DFT results

* Cu2SO4 (No. 15): r2SCAN meta-GGA ∂E_g/∂p -91.3 meV/GPa, calculated band-gap deformation potential dE_g/d ln V 2.45 eV, calculated derivative of the smallest direct gap with respect to ln V 2.48 eV, hydrostatic bulk modulus 26.8 GPa
* C5H6N2O4 (No. 2): r2SCAN+rVV10 ∂E_g/∂p -38.7 meV/GPa, calculated band-gap deformation potential dE_g/d ln V 0.60 eV, calculated derivative of the smallest direct gap with respect to ln V 0.72 eV, hydrostatic bulk modulus 15.4 GPa
* Ba2InAlO5 (No. 74): r2SCAN meta-GGA ∂E_g/∂p 37.6 meV/GPa, calculated band-gap deformation potential dE_g/d ln V -4.22 eV, calculated derivative of the smallest direct gap with respect to ln V -4.22 eV, hydrostatic bulk modulus 112 GPa
* AlCr2VS6 (No. 146): r2SCAN meta-GGA ∂E_g/∂p -6.1 meV/GPa, calculated band-gap deformation potential dE_g/d ln V 0.63 eV, calculated derivative of the smallest direct gap with respect to ln V 0.53 eV, d(log moment)/d(log volume) 0.41, hydrostatic bulk modulus 104 GPa
* (H3O)In(HPO3)2 (P63mc): r2SCAN+rVV10 ∂E_g/∂p 100 meV/GPa, calculated band-gap deformation potential dE_g/d ln V -2.80 eV, calculated derivative of the smallest direct gap with respect to ln V -2.80 eV, hydrostatic bulk modulus 27.8 GPa
* RhPBr2 (P3m1): r2SCAN+rVV10 ∂E_g/∂p -41.1 meV/GPa, calculated band-gap deformation potential dE_g/d ln V 1.56 eV, calculated derivative of the smallest direct gap with respect to ln V -0.02 eV, hydrostatic bulk modulus 37.9 GPa
* MnInGaF6 (P312): r2SCAN+U ∂E_g/∂p -146 meV/GPa, calculated band-gap deformation potential dE_g/d ln V 4.83 eV, d(log moment)/d(log volume) 0.00, hydrostatic bulk modulus 33.0 GPa
* AgAsOSe (No. 4): r2SCAN meta-GGA ∂E_g/∂p -41.7 meV/GPa, calculated band-gap deformation potential dE_g/d ln V 0.84 eV, calculated derivative of the smallest direct gap with respect to ln V 0.84 eV, hydrostatic bulk modulus 20.1 GPa
* SrRu(BO3)2 (No. 148): r2SCAN meta-GGA ∂E_g/∂p -4.3 meV/GPa, calculated band-gap deformation potential dE_g/d ln V 0.49 eV, calculated derivative of the smallest direct gap with respect to ln V 0.41 eV, d(log moment)/d(log volume) 0.14, hydrostatic bulk modulus 114 GPa
* CdRhF6 (No. 148): r2SCAN meta-GGA ∂E_g/∂p -28.1 meV/GPa, calculated band-gap deformation potential dE_g/d ln V 0.74 eV, calculated derivative of the smallest direct gap with respect to ln V 0.78 eV, d(log moment)/d(log volume) 0.04, hydrostatic bulk modulus 26.4 GPa
* C2H13B11KNO (C2/m): r2SCAN+rVV10 ∂E_g/∂p -77.2 meV/GPa, calculated band-gap deformation potential dE_g/d ln V 1.13 eV, calculated derivative of the smallest direct gap with respect to ln V 1.12 eV, hydrostatic bulk modulus 14.6 GPa
* berthierite (FeSb2S4): r2SCAN meta-GGA ∂E_g/∂p 4.8 meV/GPa, calculated band-gap deformation potential dE_g/d ln V -0.14 eV, calculated derivative of the smallest direct gap with respect to ln V -0.29 eV, d(log moment)/d(log volume) 0.08, hydrostatic bulk modulus 29.5 GPa [experiment: bulk modulus 37.2 GPa (single crystal, 295 K, single-crystal X-ray diffraction to 8 GPa)]
* SrSn5Te6 (No. 12): r2SCAN+rVV10 ∂E_g/∂p -57.0 meV/GPa, calculated band-gap deformation potential dE_g/d ln V 2.53 eV, calculated derivative of the smallest direct gap with respect to ln V 2.53 eV, hydrostatic bulk modulus 44.4 GPa
* AuScS2 (No. 160): r2SCAN meta-GGA ∂E_g/∂p -38.4 meV/GPa, calculated band-gap deformation potential dE_g/d ln V 2.98 eV, hydrostatic bulk modulus 77.5 GPa
* alpha-AlF3 (R-3c): r2SCAN meta-GGA ∂E_g/∂p 160 meV/GPa, calculated band-gap deformation potential dE_g/d ln V -6.10 eV, calculated derivative of the smallest direct gap with respect to ln V -6.10 eV, hydrostatic bulk modulus 38.2 GPa [experiment: bulk modulus 53.06 GPa (powder, 295 K, diamond-anvil X-ray diffraction)]
* C4HBr2NO2 (No. 14): r2SCAN+rVV10 ∂E_g/∂p -191 meV/GPa, calculated band-gap deformation potential dE_g/d ln V 2.70 eV, calculated derivative of the smallest direct gap with respect to ln V 2.57 eV, hydrostatic bulk modulus 14.1 GPa